Computed values

Task: estimate the r²SCAN+rVV10 result for K₄Au₆S₅ [#190].
Answer: E_form -0.7 eV per atom

Q: What does a fit to the RPA's screening (on r²SCAN's bands) give for Li₂SnSe₃ [#9]?
A: The screening parameter μ is 1.13 Å⁻¹.

Task: estimate the r²SCAN+rVV10 result for RbAgZrS3 [Cmcm].
Answer: E_form -1.4 eV per atom

Q: What does r²SCAN+rVV10 give for Au₂SiF₈ [#2]?
A: The bulk elastic modulus is 37 GPa.

Q: What does HSE06 give for SrMg₂Sb₂ [#164]?
A: The lattice thermal conductivity along the most conductive direction at 300 K from the Boltzmann transport equation with HSE06 is 7.08 W/mK.

Task: estimate the r²SCANh result for RaSr₃Ti₄O₁₂ [#123].
Answer: calculated Eg (with SOC) 2.97 eV, calculated density 5.95 g/cm³ and signed distance to the hull of all other phases (positive above) 11 meV per atom

Q: What does Boltzmann equation in the hybrid HSE06 give for Gd₃YO₆ [#148]?
A: The off-diagonal fraction κOD/κL at 300 K from phonon Boltzmann transport at the HSE06 level is 4.09 % and the average frequency-normalised phonon broadening at 300 K at the HSE06 level is 1.8 %.

Task: estimate the HSE06 result for CuGaGeTe₄ [#82].
Answer: calculated minimum vertical gap between the valence and conduction bands 1.23 eV

Task: estimate the r²SCAN+U result for a (001)-oriented surface of NiGa₂O₄ [#74].
Answer: γ_surf 1.6 J m-2

Q: What does r²SCAN give for epsilon-VO(PO4) [Cc]?
A: The atomic volume is 12 Å³ per atom.
Experiment gives VO(PO4) (Pnma) a volume of 11.87 Å³/atom (diffraction).

Task: estimate the r²SCAN result for a (001)-oriented surface of Ba₃Si₂As₄ [#15].
Answer: γ_surf 0.4 J m-2

Q: What does r²SCAN give for a (110)-oriented surface of RePd [#123]?
A: The γ_surf is 2.4 J m-2.

Task: estimate the rev-vdW-DF2 result for LaN₂ [#15].
Answer: atomic volume 14 Å³ per atom

Q: What does r²SCAN give for DyGa₃ [#221]?
A: The electrical resistivity of a square nanowire 8 nm wide at 300 K (r2SCAN, with any SOC correction) is 28.0 μΩ-cm, the electron transport relaxation time τtr at 300 K (Drude model, r2SCAN, incl. any SOC correction) is 5.9 fs, the phonon-limited electrical resistivity at 77 K from the Ziman formula is 3.03 μΩ-cm, the plasma frequency (r2SCAN, with any SOC correction) is 7.26 eV, the temperature coefficient of the phonon-limited resistivity at 300 K (r2SCAN, with any spin-orbit correction) is 0.348 % per K and the r2SCAN electrical resistivity anisotropy ratio (max/min, including any SOC correction) is 1.00.

Task: estimate the r²SCAN+U with independent particles and HSE06's gap, at long wavelengths result for MgNi₄O₈ [#166] (gap: HSE06, wavelength: 496, thickness: 200).
Answer: long-wavelength refractive index (IPA) 2.57 and long-wavelength birefringence in the independent-particle approximation 0.438

Task: estimate the r²SCAN+rVV10 result for SnP2Se3S3 [R3].
Answer: atomic volume 24 Å³ per atom

Q: What does r²SCAN give for a (210)-oriented surface of SrAuGa [#62]?
A: The γ_surf is 0.8 J m-2.

Task: estimate the the Bethe-Salpeter equation (on r²SCAN's bands, from HSE06's gap) result for CaMg2N2 [P-3m1] (gap: HSE06).
Answer: energy of the lowest optically active exciton (with Eg from HSE06) 3.18 eV

Task: estimate the r²SCAN result for Ga₂Se₃ [#109].
Answer: bulk elastic modulus 28 GPa
Experiment gives Ga2Se3 (Cc) a bulk modulus of 51 GPa (powder, high-pressure X-ray diffraction).

Task: estimate the r²SCAN+U, with HSE06's ε∞ result for Ba₃Mo₂O₇ [#139].
Answer: highest phonon frequency at Γ with the non-analytical term correction 653 cm-1

Task: estimate the r²SCAN+rVV10 result for SrLa₅Bi₆ [#12].
Answer: atomic volume 37 Å³ per atom

Task: estimate the r²SCAN+rVV10 result for freieslebenite (AgPbSbS₃).
Answer: E_form -0.4 eV per atom

Q: What does derived from AMSET without the carriers' screening of phonons (r²SCAN's bands fitted to HSE06's, with spin-orbit coupling), and from the phonons' Boltzmann equation (r²SCAN) give for ordered ZnTe₀.₅Se₀.₅ [#160]?
A: The peak n-type ZT at 600 K with the lattice thermal conductivity scaled from 300 K is 0.056.

Q: What does r²SCAN give for Rb₂SeO₄ [#62]?
A: The total magnetic moment per atom is 0.0 Bohr magnetons per atom.

Task: estimate the r²SCAN+rVV10 result for a (10-10)-oriented surface of Nb₄SiC₃ [#194].
Answer: electron work function 3.9 eV

Q: What does HSE06 give for Ca₃BN₃ [#123]?
A: The lattice thermal conductivity along the most conductive direction at 300 K from the Boltzmann transport equation with HSE06 is 11.88 W/mK.

Task: estimate the HSE06 result for dolomite CaMg(CO₃)₂ [#148] (temperature: 300).
Answer: c-axis lattice thermal conductivity at 300 K from the Boltzmann transport equation with HSE06 6.15 W/mK
Experimentally, CaMg(CO3)2 (R-3) has a thermal conductivity of 4.3 W/(m K) (dolomite, single crystal, along c, 298 K).

Q: What does r²SCAN give for Cu₂HgSiTe₃Se [#8]?
A: The lattice thermal conductivity along the a axis at 300 K from the Boltzmann transport equation with r2SCAN is 1.74 W/mK, the b-axis lattice thermal conductivity at 300 K from the Boltzmann transport equation with r2SCAN is 1.75 W/mK, the c-axis lattice thermal conductivity at 300 K from the Boltzmann transport equation with r2SCAN is 1.52 W/mK, the κ-weighted median phonon MFP (r2SCAN, BTE, 300 K) is 70.7 nm, the isotopically pure average lattice thermal conductivity at 300 K (r2SCAN, BTE) is 1.66 W/mK and the 4-phonon to total scattering rate ratio for heat-carrying modes (phonon BTE, r2SCAN, 300 K) is 20.3 %.

Q: What does r²SCAN give for a (20-21)-oriented surface of ScHf₃ [#194]?
A: The electron work function is 3.7 eV.

Task: estimate the HSE06 result for hexagonal La₂O₂S (temperature: 300).
Answer: lattice thermal conductivity along the most conductive direction at 300 K from the Boltzmann transport equation with HSE06 11.28 W/mK, HSE06-BTE average κ_lat at 300 K with no isotope scattering 10.19 W/mK, 4ph share of the total scattering rate of heat-carrying phonons at 300 K (HSE06 phonon BTE) 3.9 %, MFP below which phonons contribute 50% of κ_lat at 300 K (HSE06, BTE) 67.6 nm, 300 K lattice thermal conductivity (LTC) along a from the Peierls–Boltzmann equation using HSE06 11.28 W/mK and b-axis lattice thermal conductivity at 300 K (HSE06, phonon BTE) 11.28 W/mK
In experiments on it, the thermal conductivity is 0.05 W/(cm K) (hexagonal, single crystal).

Task: estimate the r²SCAN result for a (130)-oriented surface of Nb₂Cr₂C₃ [#63].
Answer: γ_surf 2.0 J m-2

Q: What does r²SCAN give for Cu₄HfTe₄ [#121]?
A: The bulk elastic modulus is 55 GPa.